DFT results

MACE-MPA-0 (machine-learned potential) predicts that Cs2ZrCl4Br2 in C2/m (remark: without LO-TO splitting) has a highest zone-center phonon frequency of 288 cm-1.

rMS-RPBEl gives AgAuTa4 in P1 a density of states within about 0.4 eV of the Fermi level of 0.798 states/eV per atom.

DFT-LDA predicts that AlB2-type hafnium diboride in P6/mmm has a density of states within about 0.4 eV of the Fermi level of 0.100 states/eV per atom.

DFT (PBEsol) gives As substituting for S in KScS2 in R-3m (1 in 14) (remark: doubtful: the moment doesn't fit the electron count, so bands are partly filled on this k-mesh) a net spin moment of the cell of 0.561 μB and a largest spin moment on one atom of 0.211 μB.

HSE06 hybrid DFT gives Pb substituting for In in In2GaAsSb2 in I-4m2 (1 in 10) a calculated gap between filled and empty levels of 0.000 eV.

r2SCAN meta-GGA gives rubidium at the strontium position (4-fold site) in SrHfO3 (strontium hafnium oxide) in Cmcm (on 1 of 8 sublattice sites) a substitution energy of 5.07 eV.

DFT (PBEsol) predicts that tetragonal Fe2B in I4/mcm has a net magnetic moment of 1.09 μB/atom. Experiment gives Fe2B (I4/mcm) a saturation moment per atom of 1.27 μB (0 K, absolute saturation).

r2SCAN meta-GGA predicts that a neutral hafnium-site vacancy in HfMgPt2Sb2 in Fdd2 (24-atom supercell) has a mean outward shift of the defect site's first shell of neighbours of 0.143 Å and a largest shift of a host atom of 0.158 Å.

PBEsol+SOC gives the (0001) surface of EuCd2Sb2 in P-3m1 (14.9 Å film) a net magnetic moment of 1.39 μB/atom.

r2SCAN meta-GGA predicts that the (11-20) surface of KTlCl2 in R3m (6.5 Å film) has an ionization energy of 5.83 eV.

r2SCAN+rVV10 gives As substituting for O in cubic SrTiO3 in Pm-3m (1 in 24) (remark: doubtful: the cell's symmetry or starting geometry may have kept it from a lower structure) a substitution energy of 9.81 eV.

MACE-MPA-0 (machine-learned potential) gives the (010) surface of La2Ni2Ga in C2/c (5.5 Å film) a surface energy of 0.81 J/m2.

DFT (PBEsol) predicts that the (001) surface of TiPd4Ni3Ge4 in P-42m (19.2 Å film) has a density of states within about 0.2 eV of the Fermi level of 0.777 states/eV per atom, a spin polarisation near the Fermi level of 1.76 % and a largest spin moment on one atom of 0.127 μB.

r2SCAN+rVV10 predicts that iridium at the aluminum position in D03 AlCu3 (on 1 of 8 sublattice sites) has a density of states within about 0.4 eV of the Fermi level of 0.272 states/eV per atom.

HSE06 hybrid DFT predicts that B substituting for Te in TeO3 in R-3c (1 in 8) has a calculated widest gap near the Fermi level of 1.543 eV, a calculated gap between filled and empty levels of 1.543 eV, a net spin moment of the cell of 1 μB and a largest spin moment on one atom of 0.460 μB. In the lab, undoped TeO3 (VF3-type rhombohedral (phase I, beta-TeO3), R-3c) shows a band gap of 3.25 eV (powder).

r2SCAN+SOC predicts that mercury at the silver position (site 2 of 3) in AgInNi2 in P-6m2 (on 1 of 9 sublattice sites) has a density of states within about 0.4 eV of the Fermi level of 0.895 states/eV per atom.

r2SCAN meta-GGA predicts that a neutral hydrogen interstitial in Cu2O4Sc in I4_1/a (28-atom supercell) has a density of states within about 0.4 eV of the Fermi level of 0.196 states/eV per atom, a spin polarisation near the Fermi level of 83.97 %, a net spin moment of the cell of 5 μB and a largest spin moment on one atom of 0.596 μB.

HISS predicts that the (110) face of Cd2Rb2SSe2 in C2/m (8.1 Å thick film) has a calculated band gap of 3.07 eV.

SevenNet-0 (machine-learned potential) gives CoIn5 in I4/mcm a formation energy of 0.03 eV/atom.

r2SCAN meta-GGA gives the (100) face of SiTi2 in I4/mcm (6.1 Å thick film) a mean distance to the nearest neighbour of 2.520 Å, a distance between the film's outermost nuclei of 4.531 Å and a shortest distance between two atoms of 2.459 Å.

optPBE-vdW gives a 2D form of MoS10Ta2W2 an ionization energy of 5.96 eV.

MACE-MPA-0 (machine-learned potential) predicts that the (100) surface of CaAg2Ga in Pnma (3.9 Å film) has a surface energy of 0.73 J/m2.

DFT (PBEsol) predicts that a (001) thin film of CoFe2 (thickness ≈ 12 Å, indexed as {110} in the underlying cubic cell, Ru substituted for the outermost Fe) has a calculated band gap of 0.00 eV.

r2SCAN+D3(BJ) gives a 2D form of Pt3S9SeSn2 in Cm (2-layer) (remark: doubtful) an ionization energy of 6.13 eV.

BLYP predicts that a neutral cadmium-site vacancy (site 3 of 3) in Cd6CuInO8 in P-42m (relative to the pure elements, supercell of 32 atoms) (remark: doubtful: it includes the strain energy of another functional's geometry) has a formation energy of 2.51 eV.

DFT (PBEsol) gives the (100) surface of AuAg5Zn6 in C2/m (20.3 Å film) (remark: doubtful: the k-mesh, or the interpolation on it, may be too coarse) a work function of 4.73 eV.

PET-OMat-S (machine-learned potential) predicts that La2NiO6Ti in R-3 (remark: not the ground state; without LO-TO splitting) has a highest zone-center phonon frequency of 701 cm-1.

HSE06 hybrid DFT gives Au2La2Ni in C2/m a density of states within about 0.2 eV of the Fermi level of 0.450 states/eV per atom.

PET-OMAD-S (machine-learned potential) predicts that a neutral gallium-site vacancy (next to 8 Ta) in Ga5Ta6 in P6_3/mmc (Ta-rich limit, 44-atom supercell) has a formation energy of 2.47 eV.

DFT (PBEsol) gives PSc5Se4 in I4/m a volume of 19.4 Å³/atom.

DFT (PBEsol) gives Al5P2Sb3 in R3m a mean electron effective mass of 0.15 m_e.

SOGGA predicts that a neutral platinum antisite on the cobalt site in CoNi6Pt in P4/mmm (relative to the pure elements, supercell of 32 atoms) (remark: doubtful: it includes the strain energy of another functional's geometry) has a formation energy of -0.29 eV.